## Al2PSb (11-20) surface in R3m, rhombohedral, 12.4 Å thick
GGA-PBE results
mean distance to the nearest neighbour: 2.448 Å
distance between the film's outermost nuclei: 11.50 Å
shortest distance between two atoms: 2.341 Å

## PbPd2As2 in P4/nmm, (100) surface, 8.8 Å film
GGA-PBEsol results
remark: doubtful: it includes the strain energy of another functional's geometry
surface energy: 0.69 J/m²

## AlGaO3 in P-1, neutral O vacancy (4-fold site), 30-atom cell
GGA-PBE results
calculated widest gap near the Fermi level: 3.025 eV
calculated gap between filled and empty levels: 3.025 eV
measured: AlGaO3 (alloy, R-3c): band gap = 6.45 eV (film, XPS energy-loss onset)

## Au2BrCl in I41md, tetragonal
GGA-PBEsol results
mean electron mass: 0.17 electron masses

## Ga4Ni3 (001) surface in C2/m, monoclinic, 13.7 Å thick
GGA-PBEsol results
mean distance to the nearest neighbour: 2.376 Å
distance between the film's outermost nuclei: 11.98 Å
shortest distance between two atoms: 2.336 Å

## orthorhombic NiSiTi (100) surface in Pnma, orthorhombic, 6.2 Å thick
GGA-PBEsol results
density of states within about 0.2 eV of the Fermi level: 0.815 states/eV per atom

## β′-MoO3 in P21/c
r²SCAN results
energy of formation: -2.07 eV per atom
measured: MoO3 (Pnma): formation enthalpy = -180 kcal/mol, or -1.95 eV/atom

## AgCuAl3 in P3m1
GGA-PBEsol results
density of states within about 0.4 eV of the Fermi level: 0.299 states/eV per atom

## Al2NiRh (110) surface in P4/mmm, tetragonal, 8.3 Å thick
GGA-PBEsol results
work function: 4.85 eV

## TiGeSi in F222, (110) surface, 6.4 Å film
GGA-PBE results
work function: 4.59 eV

## rhombohedral indium(III) oxide (0001) surface, 7.4 Å thick
PBE0@PBE results
ionization potential: 8.18 eV
measured: In2O3 (Ia-3): ionisation energy = 8.15 eV

## Tl4In3GaSe8 in P-42m
HSE06@PBE results
calculated band gap: 1.10 eV

## rhombohedral lanthanum oxyfluoride (0001) surface, 6.7 Å thick
r²SCAN results
surface energy: 0.91 J/m²

## AgAu2Sn (001) surface in Cmcm, orthorhombic, 12.3 Å thick
PET-OMAD-S (machine-learned potential) results
surface energy: 0.57 J/m²

## Ge2SSe in Pmc21, orthorhombic, isolated sheet, N = 2 layers
rVV10 results
mean distance to the nearest neighbour: 2.509 Å
height between the outermost atoms: 8.139 Å
mean spacing of the layers: 5.511 Å

## Ru5Rh in C2/m, (100) surface, 13.1 Å film
r²SCAN results
work function: 5.17 eV

## HZO (HfZrO4) in P21/c, monoclinic
GGA-PBEsol results
lattice constant a: 5.807 Å
lattice constant b: 4.832 Å
lattice constant c: 5.806 Å
density: 7.369 g/cm³
mean distance to the nearest neighbour: 2.079 Å
β of the conventional cell: 112.6 °

## In3PSb2 (010) surface in Imm2, orthorhombic, 20.1 Å thick
SevenNet-0 (machine-learned potential) results
surface energy: 0.28 J/m²

## Cd2Mg2Se3Te in C2, monoclinic
PET-OMat-S (machine-learned potential) results
transverse speed of sound in a polycrystal: 1.852 km/s
elastic Debye temperature: 199.3 K

## FeCoNi in P2/m, (001) surface, 6.1 Å film
GGA-PBE results
work function: 4.92 eV

## InLi2Pd in F-43m, cubic
GGA-PBEsol results
lattice constant a: 6.305 Å

## Nb2C in Pnma, (100) surface, 16.3 Å film
GGA-PBEsol results
work function: 3.33 eV

## Al2GaP3 (11-20) surface in P3m1, trigonal, 5.8 Å thick
HSE06@PBE results
ionization potential: 6.08 eV

## hexagonal lutetia (0001) surface, 17.3 Å thick
r²SCAN results
calculated band gap: 4.57 eV
measured: bulk Lu2O3 (Ia-3): band gap = 5.79 eV (optical spectra)

## CrGeNb (10-10) surface in P-62m, hexagonal, 17.4 Å thick
GGA-PBEsol results
remark: doubtful
mean distance to the nearest neighbour: 2.494 Å
distance between the film's outermost nuclei: 15.84 Å
shortest distance between two atoms: 2.359 Å

## BiSbTe3, Cd substituting for Sb in a sheet, 1 in 4
BLYP results
remark: doubtful: it includes the strain energy of another functional's geometry
substitution energy: 0.25 eV

## NiCu2 in Fm-3m, (311) surface, 11.4 Å film
GGA-PBEsol results
mean distance to the nearest neighbour: 2.317 Å
distance between the film's outermost nuclei: 10.33 Å
shortest distance between two atoms: 2.268 Å

## As3Ga5InP3 (10-10) surface in P31m, trigonal, 18.1 Å thick
GGA-PBE results
electron affinity: 4.02 eV

## AlGa3O6 in Cm, monoclinic, Si_Ga defect (site 2 of 3), substitution level 1/9
GGA-PBE results
substitution energy: -0.67 eV

## MgCdHgTe3 in P3m1, Sb substituting for Te (next to 4 Mg), 1 in 24
r²SCAN results
remark: doubtful: the moment doesn't fit the electron count, so bands are partly filled on this k-mesh
net spin moment of the cell: 0.585 μB
largest spin moment on one atom: 0.156 μB

## BrIK2 (110) surface in P4/mmm, tetragonal, 14.8 Å thick
HSE06 results
calculated smallest direct gap: 4.300 eV

## WMoS2Se2 in P-6m2, Sb substituting for Mo, 1 in 4
PBE+D3(BJ) results
lattice constant a: 3.301 Å
lattice constant c: 12.23 Å
mean distance from the doped site to its 6 nearest neighbours: 2.555 Å
change in volume per atom: 3.969 %